1. SrPbO₃ (#140): PBEsol formation energy from the elements -1.79 eV/atom; vs experiment: SrPbO3 (Pnma): formation enthalpy -949.4 kJ/mol (powder, 298.15 K, isoperibol solution calorimetry in 6M HCl)
2. Ti₂Rh (#139), uniaxial [001] strain of +3%, laterally clamped: HSE06 computed bandgap 0.00 eV; vs experiment: unstrained Ti2Rh (phase not stated): band gap 0 eV (a metal, no gap)
3. Ba₂RuNbO₆ (#123), P4/mmm site ordering, fraction of unlike pairs = 33%: PBEsol net magnetic moment μ 0.10 μ_B/atom
4. Ag₂BiGaSe₄ (#2), P1̄ configuration: PBEsol CBM effective mass 0.27 mₑ
5. IrSbP (#14), biaxially strained by +1.6% in the (001) plane, cell otherwise fixed: mBJ directionally averaged hole effective mass (harmonic mean) 0.312 mₑ
6. CrRu₂MgZn (#59), (100) biaxial strain, ε = +1.5%: r²SCAN+SOC computed bandgap 0.00 eV
7. C₅FeO₅ (#15), at 4 gigapascals: r²SCAN+rVV10 CBM effective mass 3.42 mₑ
8. SiCl₂F₃I (#64): r²SCAN+D3(BJ) cell volume per atom 22.5 Å³ per atom